Calculations on Ag1 Al1 Ca1 Li1 (space group F-43m) (at 5 GPa) with PBEsol yield a lattice constant a of 6.562 Å, a density of 4.276 g/cm³, a mean distance to the nearest neighbour of 2.841 Å, a shortest distance from Li to its first shell of neighbours of 2.841 Å, a longest distance from Li to its first shell of neighbours of 2.841 Å and a change in volume of -8.419 %.
Calculations on Cs1 Mo2 O8 V1 (space group P-3m1) (at 2 GPa) with PBEsol yield a lattice constant a of 5.635 Å, a lattice constant c of 7.535 Å, a density of 4.037 g/cm³, a mean distance to the nearest neighbour of 1.885 Å, a shortest distance from Cs to its first shell of neighbours of 3.070 Å and a longest distance from Cs to its first shell of neighbours of 3.271 Å. As measured, Cs1 Mo2 O8 V1 (P-3m1) at ambient pressure has a = 5.662, c = 7.976 Å (diffraction).
Calculations on C3 Si2 (space group R3m) with PBEsol yield a lattice constant a of 2.991 Å, a lattice constant c of 37.52 Å, a density of 3.160 g/cm³, a mean distance to the nearest neighbour of 1.732 Å, a shortest distance from C to its first shell of neighbours of 1.530 Å and a longest distance from C to its first shell of neighbours of 1.883 Å.
Calculations on Sr2CuTl2O6 (space group Cmce) (-1.6% uniaxial strain along [010]) with PBEsol yield a lattice constant a of 5.301 Å, a lattice constant b of 22.15 Å, a lattice constant c of 5.340 Å, a density of 7.876 g/cm³, a mean distance to the nearest neighbour of 2.101 Å and a shortest distance from Tl to its first shell of neighbours of 2.035 Å.
With PBEsol, we obtain for Ge2 Ni3 Pt1 Si2 (space group Pm) (+1% uniaxial strain along [001]) a lattice constant a of 5.301 Å, a lattice constant b of 3.450 Å, a lattice constant c of 5.842 Å, a density of 8.900 g/cm³, a mean distance to the nearest neighbour of 2.327 Å and a shortest distance from Ni to its first shell of neighbours of 2.293 Å.
Calculations on S2 Se2 Sn5 Te1 (space group Imm2) (+0.75% biaxial strain in the (010) plane) with PBEsol yield a lattice constant a of 4.221 Å, a lattice constant b of 5.956 Å, a lattice constant c of 21.15 Å, a density of 5.891 g/cm³, a mean distance to the nearest neighbour of 2.891 Å and a shortest distance from Sn to its first shell of neighbours of 2.828 Å.
Calculations on Pb1 S1 Se2 Sn2 (space group P-3m1) (-2.4% biaxial strain in the (11-20) plane) with PBEsol yield a lattice constant a of 4.127 Å, a lattice constant c of 10.01 Å, a density of 6.991 g/cm³, a mean distance to the nearest neighbour of 2.862 Å, a shortest distance from Pb to its first shell of neighbours of 2.965 Å and a longest distance from Pb to its first shell of neighbours of 3.025 Å.
Calculations on CdZnS2 (space group P3m1) (at 6 GPa) with PBEsol yield a lattice constant a of 3.825 Å, a lattice constant c of 6.415 Å, a density of 4.941 g/cm³, a mean distance to the nearest neighbour of 2.318 Å and a mean distance from the S site to its 4 nearest neighbours of 2.368 Å.
Calculations on Br3 La3 Mn1 (space group Pm-3m) (spins alternating (001) planes) with PBE yield a lattice constant a of 6.103 Å, a density of 5.197 g/cm³ and a mean distance to the nearest neighbour of 3.051 Å.
Calculations on alpha-GeTe (space group R3m) (+0.8% biaxial strain in the (11-20) plane) with PBEsol yield a lattice constant a of 4.184 Å, a lattice constant c of 10.57 Å, a density of 6.261 g/cm³, a mean distance to the nearest neighbour of 2.828 Å, a shortest distance from Ge to its first shell of neighbours of 2.828 Å and a longest distance from Ge to its first shell of neighbours of 3.169 Å. As measured, unstrained GeTe (R3m) has a density of 6.14 g/cm³. As measured, unstrained GeTe (rhombohedral, R3m) has a = 4.164, c = 10.69 Å (298 K, hexagonal axes).
Calculations on Mo3 O1 (space group P-31c) with PBEsol yield a lattice constant a of 4.974 Å, a lattice constant c of 9.732 Å, a density of 9.679 g/cm³ and a mean distance to the nearest neighbour of 2.153 Å.
Calculations on Al3GaO6 (space group R3) with PBE yield a lattice constant a of 4.871 Å, a lattice constant c of 13.24 Å, a density of 4.515 g/cm³ and a mean distance to the nearest neighbour of 1.887 Å.
Calculations on ZrTiO4 (zirconium titanate) (space group P-4m2) (at 6 GPa) with PBE yield a lattice constant a of 3.489 Å, a lattice constant c of 5.162 Å, a density of 5.367 g/cm³, a mean distance to the nearest neighbour of 1.989 Å, a shortest distance from O to its first shell of neighbours of 1.960 Å and a longest distance from O to its first shell of neighbours of 2.017 Å. When ZrTiO4 (orthorhombic, Pbcn) at ambient pressure is measured, the density is 5.06 g/cm³.
With PBE, we obtain for C1 Ga2 Lu1 Ni2 (space group I4/mmm) a lattice constant a of 3.547 Å.
With r²SCAN, we obtain for Ba1 O6 Pb1 Zr2 (space group P4/mmm) a lattice constant a of 4.185 Å, a lattice constant c of 8.364 Å, a density of 7.062 g/cm³ and a mean distance to the nearest neighbour of 2.260 Å.
Calculations on Ge1 O8 Ti3 (space group R3m) (+3.6% biaxial strain in the (0001) plane) with PBEsol yield a lattice constant a of 6.037 Å, a lattice constant c of 27.42 Å, a density of 1.981 g/cm³, a mean distance to the nearest neighbour of 1.786 Å, a shortest distance from Ti to its first shell of neighbours of 1.783 Å and a longest distance from Ti to its first shell of neighbours of 1.840 Å.